Simulation summary

crystal & space group & case & observed & functional & remark & result \\
\hline
Zn2KBO3Br2 & R32 & sulfur incorporated on the oxygen sublattice (SO), 1 in 12 & undoped Zn2KBO3Br2 (R32): optical gap = 6.01 eV (UV absorption edge) & PBEsol & - & theoretical largest energy gap near the Fermi level 3.405 eV; theoretical HOMO-LUMO energy gap ΔEHL 3.405 eV \\
Bi2ZnO6 & P-31m & (11-20)-oriented surface, 10.9 Å film & - & PBEsol & - & electron affinity (EA) 7.1 eV \\
W2Sb3 & C2/m & - & - & PBEsol & - & formation energy 0.2 eV/atom \\
CoIr2 & C2/m & (100)-oriented surface, 9.3 Å film & - & r2SCAN & - & specific surface energy 3.0 J m⁻² \\
AlLa2Si & P2_1/m & (010)-oriented surface, 12.2 Å film & - & HISS & doubtful: it includes the strain energy of another functional's geometry & specific surface energy 1.1 J m⁻² \\
Ir3MoTi4 & I4/mmm & (100)-oriented surface, 8.8 Å film & - & PBEsol & - & workfunction 4.6 eV \\
ZnCuPd3 & Cmcm & (110)-oriented surface, 7.9 Å film & - & LDA & doubtful & average DOS within approximately ±0.2 eV of the Fermi level 0.544 states/eV per atom \\
A15 IrMo3 & - & - & - & PBEsol & - & average DOS within approximately ±0.4 eV of the Fermi level 1.063 states/eV per atom \\
InBiS2 & C2/m & (010) surface, 9.3 Å film & - & LDA & doubtful: it includes the strain energy of another functional's geometry & specific surface energy 0.6 J m⁻² \\
AuTi4C2Sb & P-6m2 & (11-20)-oriented surface, 7.8 Å film & - & MVS & - & average DOS within approximately ±0.2 eV of the Fermi level 0.566 states/eV per atom \\
MgBe2Se3 & Cc & S substituting for Se (next to 3 Be and 1 Mg), 16.7% S & - & DD-RSH-CAM & - & theoretical largest energy gap near the Fermi level 4.112 eV; theoretical HOMO-LUMO energy gap ΔEHL 4.112 eV \\
Cu3Sn & Pm-3m & (111) surface, 8.8 Å film & - & PBEsol & - & workfunction 4.7 eV \\